Formula & Space group & Case & expt. & Theory & Remark & Result \\
\hline
Cu2 La1 O4 Y1 & P-3m1, trigonal & - & - & HSE06 hybrid DFT & - & computed minimum direct band gap 3.984 eV \\
As2 Si1 Sr1 (1 1 0) & I-42d, tetragonal & 5.0 Å film & - & HSE06 hybrid DFT & - & computed minimum direct band gap 1.996 eV \\
Pb1 S1 Se1 Sn1 & R3m, rhombohedral & - & - & HSE06 hybrid DFT & - & computed minimum direct band gap 0.417 eV \\
Al1 As2 B1 (1 0 0) & P-4m2, tetragonal & 12.8 Å film & - & r2SCAN+D3(BJ)-ATM & - & computed minimum direct band gap 0.570 eV \\
ordered Cs0.2Rb0.8Br (0 0 1) & Immm, orthorhombic & 12.2 Å film & - & HSE12s & - & computed minimum direct band gap 4.855 eV \\
Pb4CdS5 & I4 & (110) surface, 6.5 Å film & - & DFT (PBEsol) & - & computed minimum direct band gap 1.818 eV \\
Ga2AlAsSe3 & Cm & - & - & r2SCAN+D3(BJ)-ATM & - & computed minimum direct band gap 0.972 eV \\
Cs1 H6 K1 Si1 & F-43m, cubic & - & - & HISS+SOC & - & computed minimum direct band gap 4.034 eV \\
TlSe-type KInS2 (1 0 0) & - & 15.4 Å film & - & HSE06 hybrid DFT & - & computed minimum direct band gap 3.360 eV \\
Bi1 In1 Sb2 Se6 & Cm, monoclinic & - & - & HSEsol & - & computed minimum direct band gap 1.175 eV; harmonic mean of the directional hole effective masses 0.690 m₀ \\
Cd2 O1 S1 (0 1 0) & Cm, monoclinic & 7.7 Å film & - & HISS & - & computed minimum direct band gap 2.752 eV \\
K1 Na2 O4 V1 (1 0 0) & I-42m, tetragonal & 14.3 Å film & - & HSE06 hybrid DFT & - & computed minimum direct band gap 5.018 eV \\
Bi2 I1 In1 S4 (0 1 0) & C2/m, monoclinic & 5.9 Å film & - & HSE06 hybrid DFT & - & computed minimum direct band gap 1.994 eV \\
hexagonal perovskite barium nickel trioxide (11-20) & - & 11.2 Å film & - & vdW-DF2 & - & computed minimum direct band gap 0.898 eV \\
Pt1 S3 Se7 Sn4 & Cm, monoclinic & ultrathin sheet, 2 layers & - & HSE06 hybrid DFT & - & computed minimum direct band gap 1.500 eV; harmonic mean of the directional hole effective masses 0.525 m₀ \\
bismuth selenide bromide & P63mc, hexagonal & ultrathin sheet, 4 layers & BiSeBr (Pnma): smallest direct gap = 1.54 eV (film, room-temperature photoluminescence peak) & r2SCAN+D3(BJ) & doubtful: two programs disagree under rev-vdW-DF2 & computed minimum direct band gap 0.953 eV \\